Computed values

With PBEsol, we obtain for Tl2SnBr6 (Fm-3m) (on the lattice of Tl2SnCl6) an electron effective mass m* of 0.16 m_e.
With SG4, we obtain for Be2 Ca1 F8 Na2 (R-3m, no. 166) an electron effective mass m* of 0.60 m_e.
With r2SCAN+rVV10, we obtain for C30H18 (P21/c, no. 14) (at 6 GPa) an electron effective mass m* of 1.34 m_e.
With r2SCAN, we obtain for Zn2SO4 (P2/c) (remark: doubtful) an electron effective mass m* of 0.40 m_e.
Calculations on Br1 Cl2 Cs3 (P-6m2, no. 187) (uniaxial [0001] strain of +1.6%) with LDA yield an electron effective mass m* of 0.39 m_e.
Calculations on Ga1 In1 O4 Zn1 (R3m, no. 160) (under biaxial strain of +3% in the (11-20) plane) with r2SCAN yield an electron effective mass m* of 0.21 m_e. When unstrained Ga1 In1 O4 Zn1 (R-3m) is measured, the electron mass is 0.2 m_e (Seebeck coefficient against carrier density).
With AM05, we obtain for LaVS4 (I41/a) (remark: doubtful) an electron effective mass m* of 1.73 m_e.
With PBEsol, we obtain for ZnSnAsP (I212121) an electron effective mass m* of 0.03 m_e.
With PBEsol, we obtain for InBN2 (P3m1) an electron effective mass m* of 0.17 m_e.
With rVV10, we obtain for C3H3BrO2 (Cmc21, no. 36) (at 4 GPa) (remark: doubtful) an electron effective mass m* of 2.17 m_e.
Calculations on β-YbBO3 with PBEsol yield an electron effective mass m* of 0.47 m_e.
Calculations on Hg1 Li1 Na1 Te2 (I-4m2, no. 119) with LDA (remark: doubtful: the gap is so narrow that the bands may be inverted) yield an electron effective mass m* of 0.04 m_e.
Calculations on Al4 In1 N7 Y2 (R3m, no. 160) with r2SCAN-L yield an electron effective mass m* of 0.28 m_e.
Calculations on H1 I2 Sc1 (R3m, no. 160) with HSE06+D3 yield an electron effective mass m* of 0.97 m_e.
Calculations on 1T-HfS2 (P-3m1) (+2% uniaxial strain along [0001], other dimensions held) with r2SCAN+D3(BJ) yield an electron effective mass m* of 0.61 m_e.
With PBEsol, we obtain for Cd6 Pb2 S1 Se7 (Cm, no. 8) (at the lattice parameters of Pb2Sn6Se7S) an electron effective mass m* of 0.18 m_e.